In experiments on unstrained ZnO (P63mc), the volume is 11.90 Å³/atom (298 K, diffraction). Calculations on wurtzite ZnO ((10-10) in-plane biaxial strain of +2.4%) with PET-OMat-S+D3(BJ) (machine-learned potential) yield a volume of 12.4 Å³ per atom.
In the lab, H3 Li1 O2 (C2/m) shows a volume of 7.59 Å³/atom (diffraction). With DFT-LDA, we obtain for H3 Li1 O2 (C2/m, No. 12) a volume of 6.7 Å³ per atom.
With MACE-MPA-0 (machine-learned potential), we obtain for Pt1 Si1 Ta1 (Pnma, No. 62) a volume of 15.1 Å³ per atom.
With TM, we obtain for Ge1 Zr1 (P63/mmc, No. 194) a volume of 21.0 Å³ per atom.
Calculations on Se1 Zr1 (P-62m, No. 189) with GGA-PBEsol yield a volume of 22.0 Å³ per atom.
Calculations on Ga1 La2 Te1 (R-3m, No. 166) with r2SCAN meta-GGA yield a volume of 33.0 Å³ per atom.
With HSE06+D3(BJ), we obtain for Cl1 H1 S1 Sn1 (R3m, No. 160) a volume of 16.9 Å³ per atom.
Calculations on Ni7 Rh3 (C2/m, No. 12) with GGA-PBEsol yield a volume of 11.5 Å³ per atom.
With HSE06 hybrid DFT, we obtain for Ni3PdSn3 (Cm) a volume of 16.4 Å³ per atom.
With MACE-MPA-0 (machine-learned potential), we obtain for RbNaCdTe2 (P2/m) a volume of 37.9 Å³ per atom.
With PET-OMAD-S (machine-learned potential), we obtain for Ba1 Cd1 Pt1 (P4/nmm, No. 129) ((001) in-plane biaxial strain of +1.2%) a volume of 26.5 Å³ per atom.
With GGA-PBEsol, we obtain for NiRhPdGa (F-43m) (-2% biaxial strain in the (001) plane) a volume of 13.0 Å³ per atom.
Calculations on Br1 Cl3 Cs2 I2 Sn1 (Amm2, No. 38) with GGA-PBEsol yield a volume of 36.6 Å³ per atom.
Calculations on Fe1 Ni4 V1 (Cmmm, No. 65) with GGA-PBEsol (remark: doubtful) yield a volume of 10.7 Å³ per atom.
Calculations on Al12 Au1 Pt1 Sr2 (I4/mmm, No. 139) with vdW-DF-C09 yield a volume of 20.3 Å³ per atom.
Calculations on Cu6 Si1 (R-3m, No. 166) with HISS+SOC yield a volume of 11.9 Å³ per atom.
With r2SCAN+rVV10, we obtain for Mo1 Nb2 Se2 Te4 (P3m1, No. 156) a volume of 25.8 Å³ per atom.
Calculations on Hf1 Li4 Na4 O8 Sn1 (P-1, No. 2) with r2SCAN meta-GGA yield a volume of 11.8 Å³ per atom.
Calculations on spinel CoFe2O4 (Fd-3m) (at 3 GPa) with PET-OMat-S (machine-learned potential) yield a volume of 11.0 Å³ per atom.
With HSE06 hybrid DFT, we obtain for In1 Ni1 Pd4 (Cmmm, No. 65) (pressure: 6 GPa) a volume of 14.7 Å³ per atom.
Calculations on Ba1 Ga5 Ir2 (Immm, No. 71) with r2SCAN meta-GGA yield a volume of 20.6 Å³ per atom.
Calculations on C6H10Cl4N4Sn (P-1, No. 2) with rVV10 (remark: doubtful: it relaxed to a cell whose proportions differ from the given one's by over 8%) yield a volume of 13.5 Å³ per atom.
With r2SCAN meta-GGA, we obtain for In1 Pt1 Ti6 (Pm-3, No. 200) (pressure: 3 GPa) a volume of 16.4 Å³ per atom.
Calculations on Mo2 Nb1 Si2 V3 (Pmm2, No. 25) (+0.5% [010] uniaxial strain) with r2SCAN meta-GGA yield a volume of 14.1 Å³ per atom.